First-principles data

## kesterite Cu2ZnGeTe4, -1% biaxial strain parallel to (001)
MACE-MPA-0 (machine-learned potential) results
volume: 28.1 Å³ per atom

## AgCuGa2Te3S (Cm, No. 8), +3% biaxial strain parallel to (001)
LDA results
volume: 25.5 Å³ per atom

## SrAuSi (I-4m2)
TM results
volume: 23.8 Å³ per atom

## Ag2TeI6 (R-3)
LDA results
volume: 33.1 Å³ per atom

## Pb4Cd2S3Se3 (C2/m, No. 12), uniaxial strain ε = +1.5% along [010]
PET-OMat-S (machine-learned potential) results
volume: 26.6 Å³ per atom

## NiS (Fm-3m, No. 225)
LDA results
volume: 12.3 Å³ per atom
expt.: NiS (R3m): volume 14.02 Å³/atom (diffraction)

## B1 CsF
GGA-PBEsol results
volume: 26.4 Å³ per atom
expt.: volume 27.11 Å³/atom (diffraction)

## MgGaAlS3Te (P1)
HSE06 results
volume: 24.8 Å³ per atom

## SrNiGe3 (I4mm)
HSE06 results
volume: 18.9 Å³ per atom

## ScPd5Sb (P4/mmm, No. 123)
HSE06 results
volume: 17.1 Å³ per atom

## KRbAgRhF6 (F-43m)
GGA-PBEsol results
volume: 15.9 Å³ per atom

## rutile SnO2, uniaxial strain ε = +3.6% along [001]
GGA-PBEsol results
volume: 12.4 Å³ per atom
expt.: unstrained SnO2 (P42/mnm): volume 11.92 Å³/atom (diffraction)